Calculated properties

Within HSE06+D3, YbBr2 (space group P-3m1, no. 164) (remark: doubtful: two programs disagree under rVV10) is found to have a density of 5.681 g/cm³.

Within PET-OMat-S+D3(BJ) (machine-learned potential), InGa5Te3Se3 (space group Cm) is found to have a bulk modulus of 25 GPa.

CdMg3CsP3 (space group Pmm2, no. 25) (fixed CsMg3CdAs3 cell) was studied in MACE-MPA-0 (machine-learned potential), where its bulk modulus equals 25 GPa.

InLaCa2S4 (space group P2/m, no. 10) (ε_biax = +2.4% in the (001) plane) was studied in PET-OMat-S (machine-learned potential), where its volume equals 26 Å³ per atom.

Within PBEsol, AlFeCo2 (space group Fm-3m, no. 225) (ε_biax = +0.8% in the (110) plane) is found to have an orbital moment of the most magnetic element of 0.050 μB, an energy relative to the unstrained cell of 1.755 meV/atom and a mean in-plane stress, positive in tension of 3.310 GPa.

Co3Ti3Si2Ge (space group P-6, no. 174) was studied in r2SCAN, where its density equals 6.396 g/cm³, its mean distance to the nearest neighbour equals 2.404 Å, its lattice constant a equals 6.036 Å, its lattice constant c equals 3.696 Å and its mean distance from the Co site to its 4 nearest neighbours equals 2.347 Å.

HgI (space group I4/mmm, no. 139) was studied in r2SCAN+D3(BJ), where its calculated smallest direct gap equals 2.173 eV.

Within rev-vdW-DF2, Fe4STe3 (space group P4mm, no. 99) (ε_biax = +3% in the (001) plane) is found to have an energy relative to the unstrained cell of 14.91 meV/atom and a mean in-plane stress, positive in tension of 3.784 GPa.

Within HSE06+D3(BJ), C12H12N2Te2 (space group P-1) (+3% uniaxial strain along [001], other dimensions held) is found to have a calculated band gap of 2.2 eV.

octafluoronaphthalene (C10F8) (pressure: 1 GPa) was studied in revPBE0, where its calculated smallest direct gap equals 4.734 eV.

Within OFR2, SnGePb4 (space group Cm, no. 8) is found to have a density of states within about 0.2 eV of the Fermi level of 0.226 states/eV per atom.

Within MACE-MPA-0 (machine-learned potential), Cd2PbS3 (space group P3m1, no. 156) is found to have a formation energy of -0.5 eV per atom.

Ni5Fe3 (space group P4/mmm, no. 123) (fixed Pt3Ni5 cell) was studied in PBEsol, where its net magnetic moment equals 1.4 μB per atom.

Pb2Ca2KRb3 (space group Pm, no. 6) was studied in PET-OMAD-S (machine-learned potential), where its formation energy equals -0.1 eV per atom.

chalcopyrite InAgSe2 (under uniaxial strain of +2.4% in the [001] direction) was studied in rSCAN, where its volume equals 28 Å³ per atom. In the lab, unstrained InAgSe2 (I-42d) shows a volume of 27.00 Å³/atom (diffraction).

Within MS1, TaO2 (space group Fmm2, no. 42) is found to have a density of states within about 0.2 eV of the Fermi level of 0.555 states/eV per atom and a mean Fermi velocity of 2.408 10⁵ m/s.

Within PBEsol, MnCo (space group P3m1, no. 156) ((10-10)-plane biaxial strain: +2.4%, cell clamped out of plane) is found to have a net magnetic moment of 0.7 μB per atom.

Within DD-RSH-CAM, C3H5NSe2 (space group P-1) is found to have a calculated smallest direct gap of 4.989 eV.

Within revPBE0, In5C3N (space group P63mc, no. 186) (ε_biax = +1.5% in the (10-10) plane) is found to have a calculated smallest direct gap of 0.265 eV.

Within r2SCAN, Al5CuCo4 (space group R-3m, no. 166) (ε_biax = +1% in the (0001) plane) is found to have a lattice constant a of 4.064 Å, a lattice constant c of 24.63 Å, a density of 6.139 g/cm³, a mean distance to the nearest neighbour of 2.431 Å, a shortest distance from Co to its first shell of neighbours of 2.417 Å and a longest distance from Co to its first shell of neighbours of 2.886 Å.

Within WC, AlNiIrFe (space group Pmmm, no. 47) is found to have a calculated band gap of 0.0 eV.

Within r2SCAN+rVV10, CO2 (space group P42/mnm, no. 136) (pressure: 2 GPa) is found to have a volume of 12 Å³ per atom. Experiment gives CO2 (Pa-3) at ambient pressure a volume of 14.82 Å³/atom (150 K, diffraction).

Y4CuAg3Te8 (space group P-4, no. 81) was studied in PET-OMat-S+D3(BJ) (machine-learned potential), where its formation energy equals -0.6 eV per atom.

AlPtFe (space group P63/mmc, no. 194) was studied in vdW-DF-cx, where its net magnetic moment equals 0.9 μB per atom.

CoTiP (space group F-43m, no. 216) was studied in PBEsol, where its hole mass (harmonic mean over directions) equals 1.383 m_e, its shear modulus (Hill average) equals 111.0 GPa, its Young's modulus (Hill average) equals 281.2 GPa, its elastic constant C11 equals 334.2 GPa and its elastic constant C12 equals 134.6 GPa.

Within TM, Bi3Cd4Cs (space group P4/mmm, no. 123) is found to have a volume of 32 Å³ per atom.

Within CAM-B3LYP, C9H8BrNO (space group P-1, no. 2) is found to have a calculated smallest direct gap of 7.070 eV.

Within r2SCAN, PbMgSe2 (space group I-42d, no. 122) is found to have a mean electron effective mass of 0.47 electron masses.

C4H20B4Cl2N2O6 (space group P-1, no. 2) (pressure: 0.5 GPa) was studied in HSE06+D3, where its change in volume equals -3.326 %.

Al2PtCo3Ir2 (space group Pmmm, no. 47) (ε_biax = -1% in the (001) plane) was studied in HSE06, where its calculated band gap equals 0.0 eV.

Within rVV10, C12H4I4O2S4 (space group P-1, no. 2) is found to have a volume of 17 Å³ per atom. Experimentally, it has a volume of 17.76 Å³/atom (300 K, diffraction).

Mg2GeS4 (space group P-3m1, no. 164) was studied in MACE-MPA-0 (machine-learned potential), where its bulk modulus equals 54 GPa.